Ruddlesden-Popper Ba3Zr2S7 (I4/mmm): calculated and measured properties

Lattice constant c: calculated: r2SCAN 25.73 Å; PBEsol 25.35 Å; PBE 25.73 Å | lab: 25.502 Å (295 K)
Lattice constant a: calculated: PBEsol 4.958 Å; PBE 5.024 Å; r2SCAN 5.013 Å | lab: 4.998 Å (295 K)
Volume: calculated: SevenNet-0 (machine-learned potential) 27.39 Å³/atom; SevenNet-l3i5 (machine-learned potential) 27.38 Å³/atom; r2SCAN+rVV10 26.61 Å³/atom; r2SCAN+D3(BJ)-ATM 26.63 Å³/atom; r2SCAN 26.95 Å³/atom; MACE-MPA-0 (machine-learned potential) 27.14 Å³/atom; PBE 27.06 Å³/atom; PET-MAD-S 1.6 (machine-learned potential) 26.9 Å³/atom; PBEsol 25.96 Å³/atom | lab: 26.55 Å³/atom (295 K, diffraction)